Mo4Se5S3 (Cm) | LDA | theoretical band gap 0.8 eV
W₃MoS₂Se₆ (P3m1, trigonal), +1.2% uniaxial strain along [11-20] | PBE+D3(BJ) | theoretical band gap 0.6 eV
Pb3Nb2O8 (C2), on the lattice of Pb3V2O8 | r2SCAN | theoretical band gap 3.5 eV [experimental value: unstrained Pb3Nb2O8 (phase not stated): band gap 2.72 eV]
SnBiSbS₄ (I-4m2, tetragonal), at 2 GPa | optB88-vdW | theoretical band gap 0.0 eV
InGaSSe (P3m1), +3% biaxial strain in the (0001) plane, other dimensions held | HSE06@PBE | theoretical band gap 0.9 eV
LaAlTa₂S₈ (C2, monoclinic) | PBEsol | theoretical band gap 0.7 eV
Al₃PAs₂ (P3m1, trigonal) | PW91 | theoretical band gap 1.4 eV
Zn₂HfGeO₆ (R3, rhombohedral), on the lattice of Zn2HfSnO6 | WC | theoretical band gap 2.6 eV
KMgScH₆ (P-6m2, hexagonal) | HSE06 | theoretical band gap 2.1 eV
Ga3AlO6 (R3) | HSE06@PBE | theoretical band gap 4.7 eV [experimental value: Al0.5Ga1.5O3 (alloy, monoclinic beta, C2/m): band gap 5.15 eV (film, XPS energy loss onset)]
K₂PbSnCl₆ (P4/mmm, tetragonal) | HSE06@PBE | theoretical band gap 1.9 eV
Ta₃Nb₃C₂N₄ (P-3m1, trigonal) | LDA | theoretical band gap 0.0 eV
ordered NbAs₀.₇₅P₀.₂₅ (P1, triclinic), P1 order with 38% unlike pairs | HSE06 | theoretical band gap 0.0 eV
Ga7YP8 (P3m1) | HSE06@PBE | theoretical band gap 1.6 eV
Zr₂TiNiSi₄ (Pm, monoclinic), -3% uniaxial strain along [010] | r2SCAN | theoretical band gap 0.0 eV
CuNiAuZn (F-43m, cubic), on the lattice of PdNiAuZn | PBEsol | theoretical band gap 0.0 eV